DFT results

With r²SCAN+rVV10, we obtain for rhombohedral Ga3In4P6Sb (R3m, #160) a volume per atom of 24.3 Å³/atom.

Calculations on hexagonal Ni5Ir (P-62m, #189) with r²SCAN yield a volume per atom of 11.3 Å³/atom.

Calculations on Cd4ZnSe5 (I-4) (-1.2% biaxial strain in the (001) plane) with r²SCAN yield a volume per atom of 27.3 Å³/atom.

With r²SCAN+D3(BJ), we obtain for trigonal In3TeS2 (P-3m1, #164) a volume per atom of 25.0 Å³/atom.

With MACE-MPA-0+D3(BJ) (machine-learned potential), we obtain for rhombohedral potassium cyanide (R3m, #160) a volume per atom of 18.8 Å³/atom.

Calculations on tetragonal VBiBa2N4 (P4mm, #99) with GGA-PBEsol yield a volume per atom of 17.7 Å³/atom.

With BEEF-vdW, we obtain for Rb2K2AuBr2Cl (P2/m) (+3.6% biaxial strain in the (001) plane) a volume per atom of 42.5 Å³/atom.

Calculations on orthorhombic strontium zirconate (Cmcm, #63) (P = 5 GPa) with GGA-PBEsol yield a volume per atom of 13.4 Å³/atom. As measured, SrZrO3 (Pnma) at ambient pressure has a volume of 13.79 Å³/atom (diffraction).

Calculations on orthorhombic In5Ir2Ba (Immm, #71) with MACE-MPA-0 (machine-learned potential) yield a volume per atom of 25.1 Å³/atom.

With GGA-PBEsol, we obtain for tetragonal CuAg2SrF8 (I-4, #82) a volume per atom of 13.1 Å³/atom.

Calculations on Ga4As3Sb (P-4m2) with GFN1-xTB (tight binding) yield a volume per atom of 25.3 Å³/atom.

With PET-OMat-S (machine-learned potential), we obtain for tetragonal Mo8Ti (I4/mmm, #139) a volume per atom of 15.8 Å³/atom.